Simulation summary

Formula, Symmetry, System, experimental value, Method, Remark, Highest phonon wavenumber at q = 0 (without LO–TO splitting) [cm^-1]
tetragonal CaCuSn, P4/nmm, -, -, r2SCAN, without LO-TO splitting, 195
rhombohedral HfV2C2, R-3m, -, -, r2SCAN, without LO-TO splitting, 625
tetragonal MgY2ZrN4, I-42m, -, -, MACE-MPA-0 (machine-learned potential), without LO-TO splitting, 631
triclinic GaAsSSe3, P1, -, -, r2SCAN, without LO-TO splitting, 383
trigonal TeAsF, P3m1, -, -, BEEF-vdW, without LO-TO splitting, 252
RuNi2Cu, P-6m2, +1% biaxial strain in the (11-20) plane, -, r2SCAN, without LO-TO splitting, 270
Cu3Au-type PdCu3, -, at 3 GPa, -, EAM (force field), without LO-TO splitting, 265
monoclinic SiS2, P21/c, -, "SiS2 (bulk chain structure of edge-sharing tetrahedra, Ibam): highest zone-centre phonon 630 cm⁻¹ (Raman)", r²SCAN+D3(BJ), without LO-TO splitting, 606